First-principles data

Calculations on Mo₄Cu [I4/m, #87] with r²SCAN+SOC yield a volume of 15 Å³ per atom.
Calculations on Mg₄Au₄Cd₃Ga [P4̄3m, #215] with PBEsol (remark: doubtful) yield a density of states within about 0.4 eV of the Fermi level of 0.433 states/eV per atom.
With PBEsol, we obtain for Fr2NbSeCl5 [I4mm] (+1.5% uniaxial strain along [001]) a calculated smallest direct gap of 1.688 eV.
Calculations on TaNiRhZn [I4̄m2, #119] (fixed TaIrRhZn cell) with LDA yield a magnetic moment of 0.0 μB per atom.
Calculations on Ca₂AuCuP₂ [P6̄m2, #187] with r²SCAN+SOC yield a calculated band gap of 0.0 eV.
With PBEsol, we obtain for Be2Zn3S4Se [I-4m2] an elastic Debye temperature of 416.7 K.
With vdW-DF, we obtain for Cs3La3Te2S4 [P1] (remark: doubtful: it includes the strain energy of another functional's geometry) an energy of mixing from CsLaTe2 and CsLaS2 in the R3m structure of 30.99 meV/atom.
Experiment gives CaMgAsO4F (C2/c) at ambient pressure a volume of 12.11 Å³/atom (diffraction). With r²SCAN+D3(BJ)-ATM, we obtain for CaMgAsO4F [C2/c] (at 8 GPa) a volume of 11 Å³ per atom.
With PBEsol, we obtain for PbCdSn₂Te₄ [P2/m, #10] (uniaxial ε_[001] = -2.4%, ε⊥ = 0) (remark: without LO-TO splitting) a highest zone-center phonon of 123 cm⁻¹.
With MS2, we obtain for Ti₄AuGaC₂ [P6̄m2, #187] (remark: doubtful: the average over energy may be far from the value at the Fermi level itself, and can even change the other way) a density of states within about 0.2 eV of the Fermi level of 0.602 states/eV per atom.
With r2SCAN, we obtain for KTlCu₂BrCl₃ [P1, #1] a density of 4.155 g/cm³, a mean distance to the nearest neighbour of 2.402 Å, a lattice constant a of 6.543 Å, a lattice constant b of 6.632 Å, a lattice constant c of 6.634 Å and a mean distance from Cl to its nearest neighbour of 2.126 Å.
Calculations on CaInSnH [P3m1, #156] with HSE06 yield a formation energy of -0.3 eV per atom.
With HSE12s, we obtain for Sn₃S₂Se₄ [P3̄m1, #164] (+1.5% (0001) biaxial strain) a calculated band gap of 1.5 eV.
Calculations on TiCoSi [P6̄2m, #189] (+1.2% [112̄0] uniaxial strain) with rev-vdW-DF2 yield a calculated band gap of 0.0 eV.
With PBEsol, we obtain for TaTiPd2 [P4mm] an elastic constant C13 of 162.8 GPa, an elastic constant C33 of 244.8 GPa, an elastic constant C44 of 111.9 GPa, a Poisson's ratio (Hill average) of 0.334, a longitudinal speed of sound in a polycrystal of 4.976 km/s and a transverse speed of sound in a polycrystal of 2.487 km/s.
Calculations on LaScSe₂ [P4/mmm, #123] with PBEsol yield a lowest optical phonon at the zone centre (negative if imaginary) of 66.96 cm⁻¹.